First-principles data

Zr₂S in No. 194 was studied in PET-OMAD-S (machine-learned potential) (remark: without LO-TO splitting), where its maximum zone-center phonon frequency (no LO-TO splitting) equals 323 cm⁻¹.
Within PET-OMat-S (machine-learned potential), ZnLaMg in No. 189 (remark: without LO-TO splitting) is found to have a maximum zone-center phonon frequency (no LO-TO splitting) of 229 cm⁻¹.
NbInO₄ in No. 30 (+2.4% biaxial strain in the (001) plane) was studied in r2SCAN (remark: without LO-TO splitting), where its maximum zone-center phonon frequency (no LO-TO splitting) equals 816 cm⁻¹. As measured, unstrained NbInO4 (P2/c) has a highest zone-centre phonon of 817 cm⁻¹ (powder, Raman spectroscopy).
Within HSE06, ordered Sr₁.₇₅Ca₀.₂₅N in No. 160 (remark: without LO-TO splitting) is found to have a maximum zone-center phonon frequency (no LO-TO splitting) of 424 cm⁻¹.
SnMoS2Se2 in P-6m2 was studied in rVV10 (remark: without LO-TO splitting), where its maximum zone-center phonon frequency (no LO-TO splitting) equals 337 cm⁻¹.
AlKO₂ in No. 33 was studied in MACE-MPA-0 (machine-learned potential) (remark: without LO-TO splitting), where its maximum zone-center phonon frequency (no LO-TO splitting) equals 875 cm⁻¹.
Within PBEsol, Heusler NbCo2Al in Fm-3m (+1.6% biaxial strain in the (001) plane) (remark: without LO-TO splitting) is found to have a maximum zone-center phonon frequency (no LO-TO splitting) of 330 cm⁻¹.
Within PET-MAD-S 1.6 (machine-learned potential), SnHgNa₂Cl₆ in No. 146 (remark: without LO-TO splitting) is found to have a maximum zone-center phonon frequency (no LO-TO splitting) of 233 cm⁻¹.
Within rVV10, LaBrI₂ in No. 63 (-1.5% biaxial strain in the (010) plane) (remark: without LO-TO splitting) is found to have a maximum zone-center phonon frequency (no LO-TO splitting) of 160 cm⁻¹.
Within HSE06, CsZn4BiAs2 in P4/mmm (+1% uniaxial strain along [001]) (remark: without LO-TO splitting) is found to have a maximum zone-center phonon frequency (no LO-TO splitting) of 217 cm⁻¹.
IrSrKH₆ in No. 216 was studied in SevenNet-l3i5 (machine-learned potential) (remark: without LO-TO splitting), where its maximum zone-center phonon frequency (no LO-TO splitting) equals 2100 cm⁻¹.
BiAuS₂ in No. 166 (-1.5% biaxial strain in the (0001) plane) was studied in HSE06 (remark: without LO-TO splitting), where its maximum zone-center phonon frequency (no LO-TO splitting) equals 391 cm⁻¹.
Within PBEsol, CaSbO₂Cl in No. 11 (+2% biaxial strain in the (001) plane) (remark: without LO-TO splitting) is found to have a maximum zone-center phonon frequency (no LO-TO splitting) of 629 cm⁻¹.
rock-salt PbS (+0.5% uniaxial strain along [110]) was studied in PBEsol (remark: without LO-TO splitting), where its maximum zone-center phonon frequency (no LO-TO splitting) equals 69 cm⁻¹. In the lab, unstrained PbS (Fm-3m) shows a highest zone-centre phonon of 65 cm⁻¹ (at 300 K).
Within PBEsol, Mg₂Cd₃SeTe₄ in No. 119 (remark: without LO-TO splitting) is found to have a maximum zone-center phonon frequency (no LO-TO splitting) of 268 cm⁻¹.
Within HSE06, PbAlMn₂ in No. 107 (on the lattice of Mn2AlGe) (remark: without LO-TO splitting) is found to have a maximum zone-center phonon frequency (no LO-TO splitting) of 507 cm⁻¹.
Within r2SCAN, Al₂ScB₂N₅ in No. 44 (remark: without LO-TO splitting) is found to have a maximum zone-center phonon frequency (no LO-TO splitting) of 944 cm⁻¹.
Sn₂Zn₂LaBa in No. 164 was studied in HSE06 (remark: without LO-TO splitting), where its maximum zone-center phonon frequency (no LO-TO splitting) equals 192 cm⁻¹.
ordered Hg₀.₅Zn₀.₅Te in No. 26 was studied in PBEsol (remark: without LO-TO splitting), where its maximum zone-center phonon frequency (no LO-TO splitting) equals 180 cm⁻¹.
BiHgRbBr₃Cl₃ in No. 1 was studied in r2SCAN (remark: without LO-TO splitting), where its maximum zone-center phonon frequency (no LO-TO splitting) equals 240 cm⁻¹.
Within PET-OMAD-S (machine-learned potential), ScHfPtZn in P4mm (remark: without LO-TO splitting) is found to have a maximum zone-center phonon frequency (no LO-TO splitting) of 238 cm⁻¹.
Within GFN1-xTB (tight binding), ordered InP₀.₈Sb₀.₂ in No. 44 (remark: without LO-TO splitting) is found to have a maximum zone-center phonon frequency (no LO-TO splitting) of 344 cm⁻¹.
Ga₃InN₃As in No. 156 was studied in PBEsol (remark: without LO-TO splitting), where its maximum zone-center phonon frequency (no LO-TO splitting) equals 618 cm⁻¹.
RbLi2BN2 in I4/mmm was studied in PBEsol (remark: without LO-TO splitting), where its maximum zone-center phonon frequency (no LO-TO splitting) equals 1664 cm⁻¹.
Within LDA, SnSe in No. 156 (+2.4% biaxial strain in the (0001) plane) (remark: doubtful: it relaxed to a cell whose proportions differ from the given one's by over 8%; without LO-TO splitting) is found to have a maximum zone-center phonon frequency (no LO-TO splitting) of 142 cm⁻¹.
GaAuTe₂ in No. 1 (+1% biaxial strain in the (001) plane, other dimensions held) was studied in r2SCAN+D3(BJ) (remark: without LO-TO splitting), where its maximum zone-center phonon frequency (no LO-TO splitting) equals 239 cm⁻¹.
Within PBEsol, NbAlO₄ in No. 65 (+3% uniaxial strain along [100]) (remark: without LO-TO splitting) is found to have a maximum zone-center phonon frequency (no LO-TO splitting) of 776 cm⁻¹.
Within HSE06, SnPbSi2CGe3 in Cm (remark: without LO-TO splitting) is found to have a maximum zone-center phonon frequency (no LO-TO splitting) of 680 cm⁻¹.
Within MACE-MPA-0 (machine-learned potential), Ir₃Ni in No. 221 (remark: without LO-TO splitting) is found to have a maximum zone-center phonon frequency (no LO-TO splitting) of 189 cm⁻¹.
Pt₄ScY₃ in No. 123 was studied in PET-OMat-S (machine-learned potential) (remark: without LO-TO splitting), where its maximum zone-center phonon frequency (no LO-TO splitting) equals 242 cm⁻¹.
CuScSe₂ in No. 113 (on the lattice of ScCuS2) was studied in MACE-MPA-0 (machine-learned potential) (remark: without LO-TO splitting), where its maximum zone-center phonon frequency (no LO-TO splitting) equals 304 cm⁻¹.
beta-InSe (+1% uniaxial strain along [11-20], other dimensions held) was studied in HSE06+D3 (remark: without LO-TO splitting), where its maximum zone-center phonon frequency (no LO-TO splitting) equals 228 cm⁻¹. As measured, unstrained InSe (P63/mmc) has a highest zone-centre phonon of 227 cm⁻¹ (micro-Raman at room temperature).